Calculated properties

## wurtzite GaP (P63mc)
DFT (r2SCAN) results
calculated lowest direct bandgap: 1.739 eV
experiment: GaP (wurtzite, P63mc): band gap = 2.13 eV (nanostructure, 4 K)

## MnCoPdNi (Pmm2), +1.5% biaxial strain in the (001) plane
DFT-PBEsol results
unit-cell parameter a: 2.675 angstrom
lattice constant b: 3.611 angstrom
cell parameter along the c axis: 5.149 angstrom
calculated density: 9.316 g/cm3
average nearest-neighbour interatomic distance: 2.456 angstrom
smallest first-neighbour distance of manganese: 2.407 angstrom

## WPCl, sheet, +1% biaxial strain in its plane
rSCAN results
remark: doubtful
CBM depth below vacuum: 5.67 eV

## Ca5ZnO6 (P-6m2)
PBE+rVV10L results
effective mass of electrons: 0.46 m₀

## Ba2SnTiO6 (P4/mmm), +1.6% biaxial strain in the (001) plane, other dimensions held
rigid-ion Morse (force field) results
total energy per atom referenced to zero strain: 7.389 meV/atom
average in-plane normal stress (+ tensile, − compressive): 5.276 GPa

## TiVSi4 (F222), biaxial ε_∥ = -3.6%, (100) plane
DFT-PBE results
maximum distance from Ti to its first-shell neighbors: 2.698 angstrom
lattice strain Δd/d_0 of the (100) planes: 1.369 %

## YScGaN3 (P3m1)
AM05 results
formation energy from the elements: -1.43 eV/atom

## V13Fe8Al9 (R3m)
DFT-PBE results
volume per atom: 13.0 A^3/atom

## Ag2Tl2AsCl (Pmn21)
DFT-PBE results
maximum distance from Ag to its first-shell neighbors: 2.717 angstrom

## zinc-blende indium nitride
PET-MAD-S 1.6 (machine-learned potential) results
bulk modulus B_0: 138 GPa
experiment: InN (P63mc): bulk modulus = 125.5 GPa (powder, x-ray diffraction in a diamond-anvil cell)

## wurtzite InAs (P63mc)
GFN1-xTB (tight binding) results
relative energy vs. the P4/mmm polymorph: -84.05 meV/atom

## RuCoSi4 (P4/mmm)
DFT-PBEsol results
density of states N(E) averaged over approximately E_F ± 0.2 eV: 0.442 states/eV per atom

## Ga2Al3P3As2 (R3m), +1.5% biaxial strain in the (0001) plane, other dimensions held
PBEsol+D3 results
effective mass of electrons: 0.11 m₀

## Zn3Al2Ge3N8 (Cmm2)
DFT (LDA) results
remark: doubtful: it includes the strain energy of another functional's geometry
formation energy from the elements: -0.67 eV/atom

## Sn2Zn5S6Se (R3m)
DFT-PBE results
remark: doubtful: the gap is so narrow that the bands may be inverted
hole effective mass (harmonic mean over directions): 0.520 m₀

## Ge2SbGaTe5 (P3m1), ordering with P3m1 symmetry, 20% of pairs unlike
rVV10 results
volume per atom: 30.0 A^3/atom

## FeBr2 (P42/mnm)
vdW-DF-C09 results
remark: not the ground state
net magnetization: 1.33 μB per atom
experiment: FeBr2 (P-3m1): saturation moment per atom = 1.416 μB (in a saturating field, 4.2 K, magnetization above the metamagnetic transition at 3.15 T)

## LaSbTi2O6 (R3)
DFT-PBE results
net magnetization: 0.20 μB per atom

## BaAl2PbO6 (P4/mmm)
r²SCAN+rVV10 results
density of states N(E) averaged over approximately E_F ± 0.2 eV: 0.486 states/eV per atom

## Ca2Mg4AsBi3 (P3m1)
DFT-PBEsol results
hole effective mass (harmonic mean over directions): 0.132 m₀

## WMoSe2Te2 (P-6m2), +1% biaxial strain in the (0001) plane
GLLB-SC results
remark: doubtful
hole effective mass (harmonic mean over directions): 0.937 m₀

## Cd4SSe2Te (Cm)
DFT-PBE results
smallest first-neighbour distance of selenium: 2.673 angstrom
maximum distance from Se to its first-shell neighbors: 2.703 angstrom

## Cd5SeTe4 (I4/mmm), at p = 1 GPa
DFT-PBEsol results
density of states N(E) averaged over approximately E_F ± 0.2 eV: 0.423 states/eV per atom

## ilmenite-type lithium metaarsenate (R-3), biaxial ε_∥ = +0.8%, (0001) plane
DFT-PBEsol results
unit-cell parameter a: 4.885 angstrom
cell parameter along the c axis: 14.19 angstrom
calculated density: 4.411 g/cm3
average nearest-neighbour interatomic distance: 1.879 angstrom
smallest first-neighbour distance of arsenic: 1.846 angstrom
maximum distance from As to its first-shell neighbors: 1.876 angstrom
experiment: unstrained LiAsO3 (C2/c): density = 3.66 g/cm³ (single crystal, pycnometry); unstrained LiAsO3 (R-3): a = 4.808, c = 14.21 Å (diffraction)

## ZnAl2ZrN4 (Pm)
DFT-PBEsol results
average distance from the Zr site to its 4 nearest neighbors: 2.050 angstrom

## In3GaO6 (R3), applied [0001]–[11-20] shear of +3.38%
DFT-PBE results
effective mass of electrons: 0.15 m₀

## Ag8SeS3 (Pm-3m)
DFT-PBE results
calculated density: 6.943 g/cm3
average nearest-neighbour interatomic distance: 2.709 angstrom
unit-cell parameter a: 6.285 angstrom
average distance from the Ag site to its 10 nearest neighbors: 2.974 angstrom

## MnFePt (Fmm2)
DFT-PBE results
calculated density: 12.98 g/cm3
average nearest-neighbour interatomic distance: 2.559 angstrom
unit-cell parameter a: 3.791 angstrom
lattice constant b: 3.830 angstrom
cell parameter along the c axis: 10.78 angstrom
average distance from the Pt site to its 12 nearest neighbors: 2.680 angstrom

## SnSi6C7 (R3m), +2.4% [0001] uniaxial strain, lateral dimensions fixed
DFT-PBEsol results
total energy per atom referenced to zero strain: 9.624 meV/atom
σ (uniaxial, tension positive): 11.44 GPa

## Fe4Co (Fmmm), +1.5% uniaxial deformation along [100]
DFT-PBEsol results
spin polarisation of the electronic states near the Fermi level: 6.68 %
largest single-site spin moment (m_max): 2.386 μ_B
total energy per atom referenced to zero strain: 1.256 meV/atom
σ (uniaxial, tension positive): 2.580 GPa

## In2SbBi (R3m), under biaxial strain of +1.6% in the (0001) plane, other dimensions fixed
PBE+D3(BJ) results
total energy per atom referenced to zero strain: 5.135 meV/atom
average in-plane normal stress (+ tensile, − compressive): 1.324 GPa

## Ag5PS4 (Cmc21)
HSEsol results
calculated band-gap energy: 1.70 eV